Compound; Space group; System; Method; Remark; Result; experiment
ZrHfTiGeO8; Pm; -; r²SCAN0; doubtful: it includes the strain energy of another functional's geometry; mixing enthalpy with respect to Pm ZrTi2GeO8 and Pm ZrHf2GeO8 6.694 meV per atom; -
rhombohedral BiSc3O6; R3, rhombohedral; -; MACE-MPA-0 (machine-learned potential); -; "G_VRH 64.00 GPa; Hill-averaged Young's modulus 167.5 GPa; C11 248.6 GPa; C12 124.3 GPa; C13 92.10 GPa; C33 208.1 GPa"; -
tetragonal CsO2; I4/mmm; (001) surface, 17.9 Å film; DFT-PBE; -; D(E) averaged from about 0.2 eV below to about 0.2 eV above EF 2.303 states/eV per atom; -
monoclinic GeSi3C3Sn; Pm, monoclinic; -; AM05; doubtful: it includes the strain energy of another functional's geometry; heat of formation 0.3 eV per atom; -
monoclinic ordered Hf0.6Zr0.4; C2/m, monoclinic; (001) facet, film 21.7 angstroms in thickness; PET-OMat-S (machine-learned potential); -; specific surface energy 1.8 J/m²; -
monoclinic CoFeMo2Cr2B4; P2/m, monoclinic; -; SCAN; -; total magnetic moment per atom 0.7 Bohr magnetons per atom; -
hexagonal NbZrN2; P-6m2, hexagonal; (11-20) facet, film 7.6 angstroms in thickness; AM05; doubtful: it includes the strain energy of another functional's geometry; specific surface energy 2.8 J/m²; -
monoclinic ordered Sn0.75Ge0.25O2; P2/m, monoclinic; neutral vacant O site (site 1 of 4), relative to the pure elements, supercell of 24 atoms; SevenNet-l3i5+D3(BJ) (machine-learned potential); -; defect formation enthalpy ΔHf 4.4 eV; -
rhombohedral Ni2Fe3; R-3m, rhombohedral; -; MACE-MPA-0 (machine-learned potential); -; C44 52.52 GPa; -
Cs2O (dicesium oxide); -; slab model of the (11-20) surface, ~8 Å thick, outermost Cs replaced by Rb; HSE06@PBE; -; EA 1.3 eV; -
trigonal HfSTe; P3m1, trigonal; two-dimensional structure, 4 ML; rVV10; -; D(E) averaged from about 0.2 eV below to about 0.2 eV above EF 0.222 states/eV per atom; -
C; Fd-3m; -; DFT (LDA); -; average volume per atom 6 Å^3/atom; volume 5.67 Å³/atom (diffraction)